formula & space group & case & experimental value & theory & remark & result \\
\hline
YbB12 & Fm-3m & - & bulk modulus 201.5 GPa (single crystal, 0 K, ultrasonic pulse-echo) & r²SCAN & - & bulk modulus 215 GPa \\
Si$_3$Tc$_5$(321) slab & I4/mcm & - & - & PBEsol & - & surface energy 2.58 J/m² \\
NdSb$_3$Se$_6$ & P2$_1$/m & neodymium self-interstitial & - & the study of a defect in HSE06 (with r2SCAN+rVV10's lattice and size correction) & 4f levels left out & defect's deepest level by HSE06, from the nearer band edge 0.12 eV \\
Sr3Ga2O6 & R-3 & - & - & r²SCAN & - & volume 16.2 Å³ per atom \\
Ge$_3$Rh$_5$(041) slab & Pbam & - & - & r²SCAN & on (041), next to Rh & barrier to splitting adsorbed H2O in r2SCAN 0.85 eV; barrier to splitting gaseous H2O in r2SCAN 0.23 eV; energy of H2O's fragments side by side in r2SCAN -0.93 eV; transition-state energy for splitting H2O in r2SCAN 0.231 eV \\
ThHg2 & P63/mmc & (0001) surface & - & r²SCAN & - & surface energy 1.24 J/m² \\
Te$_7$Y$_5$ & C2/m & - & - & r2SCAN+rVV10 & - & shear modulus 26 GPa; Young's modulus 65 GPa \\
InGa15N16 & Im-3m & (100) surface & - & r²SCAN & - & surface energy 0.55 J/m² \\
tetragonal BCu2InSe4 & No. 82 & - & - & r²SCAN & - & density-of-states mass of the electrons 0.12 mₑ; density-of-states mass of the holes 3.75 mₑ; electrons' least distance to the next band, among the states near their edge 1.15 eV; electron mass in the lightest direction 0.12 mₑ; electron mass in the heaviest direction 0.15 mₑ; distance from the electrons' edge to the other spin's 0.00 eV \\
GaO$_2$Sn & R$\bar{3}$m & - & - & r2SCAN, with faces that a learned potential relaxed and DFT didn't & - & formation energy of a 5 nm particle, from slabs that a learned potential relaxed and DFT didn't -1.451 eV per atom \\
HfO$_{32}$Zr$_{15}$ & P1 & - & - & r2SCAN0 & - & computed band gap 6.61 eV \\
AlS & R$\bar{3}$m & - & - & HSE06 & - & computed least direct gap 3.26 eV \\
Mg$_4$SSe$_2$Te & P$\bar{4}$m2 & substitutional silver on the magnesium site & - & r2SCAN+rVV10, against HSE06's band edges & - & defect's acceptor level, above the valence-band top 1.31 eV; defect's deepest level, from the nearer band edge 1.31 eV; peak of the defect's emission 1.29 eV; defect's classical barrier to capture 1.61 eV \\
O$_6$Pm$_2$Se & P2$_1$/c & - & - & HSE06 & 4f levels left out & computed least direct gap 5.04 eV; computed band gap with spin-orbit coupling 4.82 eV \\
verbeekite (PdSe$_2$) & - & - & PdSe2 (Pbca): band gap 0.4 eV (thermal gap); PdSe2 (distorted pyrite-type orthorhombic, Pbca): density 6.77 g/cm³ & HSE06 & - & computed least direct gap 1.02 eV; computed band gap with spin-orbit coupling 0.89 eV; density 6.90 g/cm³; energy above competing phases 36 meV/atom \\
FeLa$_4$Ni$_3$O$_{12}$ & P$\bar{1}$ & - & - & r²SCAN & the magnetic order is undecided & largest atomic moment 3.41 μB; magnetisation 0.41 T; size of the spin polarisation at Fermi level 100 %; lead of parallel spins over the best other order 2 meV per magnetic atom \\
AgAsS(011) slab & Pnma & - & - & r2SCAN+rVV10 & - & work function 5.24 eV \\
Bi$_7$Br$_8$Rh(010) slab & P2$_1$/c & - & - & r2SCAN+rVV10 & - & surface energy 0.15 J/m² \\
O$_{12}$Pb$_4$TiZr$_3$(100) slab & Pm & - & - & r²SCAN & - & surface energy 0.94 J/m² \\
B1 CaO & - & zinc at an interstitial site & - & r2SCAN, against HSE06's band edges & - & defect's deepest level, from the nearer band edge 0.76 eV \\
B$_4$Mn & Pnnm & - & B4Mn (monoclinic): density 4.45 g/cm³ (theoretical density) & r²SCAN & - & density 4.53 g/cm³; energy above competing phases -34 meV/atom; cohesive energy 5.83 eV/atom; states at Fermi level 0.05 per eV per atom \\
Co$_3$ScTi$_2$ & P4/mmm & - & - & r2SCAN+rVV10 & - & largest atomic moment 1.34 μB; magnetisation 0.29 T; size of the spin polarisation at Fermi level 71 %; lead of parallel spins over the best other order 43 meV per magnetic atom \\
SiSeS & Ima2 & - & - & r2SCAN+D4 & - & volume 26.8 Å³ per atom \\
Ag$_7$MgZn$_4$(001) slab & P$\bar{1}$ & - & - & r²SCAN & - & work function 4.55 eV \\
MgN$_2$Ti & R32 & - & - & HSE06 & - & computed least direct gap 1.48 eV \\
Cd$_2$Te$_3$Zn(33$\bar{1}$) slab & Cc & - & - & r²SCAN & - & surface energy 0.28 J/m² \\
As$_2$CrCuS$_6$ & P2$_1$/c & - & - & HSE06 & - & computed band gap 1.94 eV \\
inverse perovskite InNSc$_3$ & - & temperature: 1200 & - & PET-MAD, by classical dynamics at 300 K & - & linear thermal expansion at 300 K in dynamics under a universal potential 14.2 10⁻⁶/K \\
Fe$_6$Ga$_6$Li & Immm & - & - & r²SCAN & - & bulk modulus 117 GPa \\
Al$_2$BaO$_4$(001) slab & P2$_1$2$_1$2$_1$ & - & - & r²SCAN & - & surface energy 1.37 J/m² \\
Ba$_2$InSe$_5$Y & Cmc2$_1$ & - & - & r2SCAN+rVV10 & - & shear modulus 23 GPa; Young's modulus 58 GPa \\
MnSiZr & Pnma & - & - & r²SCAN & - & largest atomic moment 3.23 μB; magnetisation 0.00 T; size of the spin polarisation at Fermi level 0.00 %; lead of parallel spins over the best other order -71 meV per magnetic atom \\